Calculated properties

MgNi4S5 (space group Amm2) (no spin) was studied in r2SCAN+rVV10, where its volume equals 14.7 Å³/atom. Within DFT-r2SCAN, PtRh2La3 (space group C2/c) is found to have a volume of 24.2 Å³/atom. Within r2SCAN+U, Ni2MgO4 (space group I4_1/amd) is found to have a volume of 10.0 Å³/atom. Cd2AsSe4F (space group Pbcn) was studied in r2SCAN+rVV10, where its volume equals 23.5 Å³/atom. Within r2SCAN+rVV10, TiZn2Te4 (space group I-4) is found to have a volume of 30.6 Å³/atom. Within r2SCAN+rVV10, GeSb6I2 (space group P-3m1) is found to have a volume of 33.5 Å³/atom. Within DFT-r2SCAN, SrTi3Ag5 (space group Pmma) is found to have a volume of 20.2 Å³/atom. Within DFT-r2SCAN, Ni4ScSi3 (space group P6_3/mmc) is found to have a volume of 12.2 Å³/atom. Ni2CoP (space group P-4) was studied in r2SCAN+rVV10, where its volume equals 10.5 Å³/atom. Within DFT-r2SCAN, LuRu2Si2 (space group I4/mmm) is found to have a volume of 16.1 Å³/atom. As measured, it has a volume of 16.06 Å³/atom (diffraction). Within DFT-r2SCAN, Y2Fe3CoSi4 (space group P4/nmm) is found to have a volume of 15.3 Å³/atom. Within DFT-r2SCAN, TbCoIn2 (space group Pmma) is found to have a volume of 21.5 Å³/atom. Cu3V5Nb2 (space group Pmm2) was studied in DFT-r2SCAN, where its volume equals 13.9 Å³/atom. Within DFT-r2SCAN, Sn2Mo3Ti (space group P3m1) is found to have a volume of 19.9 Å³/atom. Sr2Y2CP2 (space group P63/mmc) was studied in DFT-r2SCAN, where its volume equals 27.3 Å³/atom. Mg2Fe2Se5 (space group P2/c) was studied in r2SCAN+rVV10, where its volume equals 22.4 Å³/atom.